First-principles data

At the optB88-vdW level, the (100) face of Rh2LaP2 (I4/mmm) (thickness t = 4.1 Å) shows a calculated band gap of 0.00 eV.

According to PET-OMat-S (machine-learned potential), neutral Va_Fe in Fe2GdB2 (I4/mmm) (25-atom host supercell, chemical potentials taken from the elemental phases) has a formation energy of 2.70 eV.

At the HISS level, PtNi (C2/m) shows a density of states within about 0.4 eV of the Fermi level of 0.324 states/eV per atom, a spin polarisation near the Fermi level of -27.41 % and a largest spin moment on one atom of 1.317 μB. As measured, Ni0.5Pt0.5 (alloy, Fm-3m) has an ordered moment of 0.28 μB (for Ni, magnetic diffuse neutron scattering).

According to r2SCAN, W7TaNb (Fmm2) has a density of states within about 0.4 eV of the Fermi level of 0.379 states/eV per atom and an energy of mixing from NbW8 and NbTa8 in the I4/mmm structure of -34.69 meV/atom.

At the SCAN+rVV10 level, the (001) face of ZnAs2 (P4_32_12) (thickness t = 19.3 Å) shows an ionization potential of 4.92 eV.

At the LDA level, Sn2ZrHf2S10 (Cm) (remark: doubtful: the gap is so narrow that the bands may be inverted) shows a mean electron effective mass of 0.52 electron masses.

According to HISS, the (110) surface of MgHgTe2 (I-42d) (6.8 Å film) has a calculated smallest direct gap of 2.534 eV.

At the vdW-DF2 level, a 2D form of ReMoS4 (Cm) (layer number N = 1) shows an ionization potential of 5.05 eV.

According to PET-OMat-S (machine-learned potential), Bi_Mo (site 2 of 2) in Mo2WZrS8 (P3m1) (substituted fraction x = 1/8) (remark: doubtful: it includes the strain energy of another functional's geometry) has a substitution energy of 5.52 eV.

According to r2SCAN, NaAg3Al2B2S8 (C2) (remark: doubtful: the cell and its end members may not have kept one structure) has an energy of mixing from Ag2AlBS4 and Na2AlBS4 in the I-4 structure of 16.92 meV/atom.

According to PET-OMat-S+D3(BJ) (machine-learned potential), the (11-20) face of ZnCd4S5 (R3m) (thickness t = 4.0 Å) has a surface energy of 0.47 J/m².

At the PBEsol level, CoIr2Mo (I4/mmm) shows a net magnetic moment of 0.29 μB per atom.

At the LDA level, chalcopyrite ZnGeAs2 (I-42d) shows a volume of 22.4 Å³ per atom. As measured, ZnGeAs2 (I-42d) has a volume of 22.40 Å³/atom (diffraction).

At the TM level, the (010) face of Bi2S2Se (Immm) (thickness t = 11.1 Å) shows a calculated band gap of 1.14 eV.

According to HSE06, a neutral Mg-on-Ag antisite in Mg4RhPd2Ag (R-3m) (32-atom cell, from the pure elements) (remark: doubtful: it includes the strain energy of another functional's geometry) has a formation energy of 0.54 eV.

According to Hartree-Fock, C substituting for N (site 1 of 4) in ScIn7N8 (C2/m) (1 in 16) has a largest spin moment on one atom of 0.407 μB.

At the r2SCAN+D3(BJ) level, neutral Mo_V (site 1 of 2) in MoTiV2S8 (Pmm2) (periodic cell with 24 atoms) shows a density of states within about 0.4 eV of the Fermi level of 0.353 states/eV per atom, a spin polarisation near the Fermi level of -3.78 %, a net spin moment of the cell of 4.171 μB and a largest spin moment on one atom of 0.999 μB.

According to r2SCAN, Ni substituting for Rh in Hf3FeRh2 (P4/mmm) (1 in 8) has a density of states within about 0.4 eV of the Fermi level of 0.671 states/eV per atom, a spin polarisation near the Fermi level of 10.76 % and a largest spin moment on one atom of 1.666 μB.

According to r2SCAN, AlTi3Mg2S8 (R-3m) has a lattice constant a of 7.262 Å and a lattice constant c of 18.09 Å.

At the r2SCAN level, Mn_Cd (site 3 of 3) in Cd3Mg2S4Se (R3m) (Mn doping level: 16.7%) shows a net spin moment of the cell of 5 μB and a largest spin moment on one atom of 4.438 μB.

According to LDA, hexagonal GaInO3 has a calculated widest gap near the Fermi level of 1.502 eV and a calculated gap between filled and empty levels of 1.502 eV. Experimentally, GaInO3 (β-Ga2O3 type, C2/m) has a band gap of 3.3 eV (approximate).

According to GW (G₀W₀@r2SCAN), Tl_In (site 1 of 2) in VInO4-I (substituted fraction x = 1/4) has a calculated widest gap near the Fermi level of 4.447 eV and a calculated gap between filled and empty levels of 4.447 eV.

At the PET-MAD-S 1.6 (machine-learned potential) level, the (100) face of Cu4Au2Pt3 (C2/m) (thickness t = 16.0 Å) shows a surface energy of 1.69 J/m².

According to HSE06, Mn substituting for Fe (site 2 of 2) in Fe2TlSnO6 (R3) (1 in 8) (remark: doubtful: the cells may differ in a second way, such as a distortion that only some of them made, so their differences needn't come from the stated change) has a net spin moment of the cell of 0.866 μB.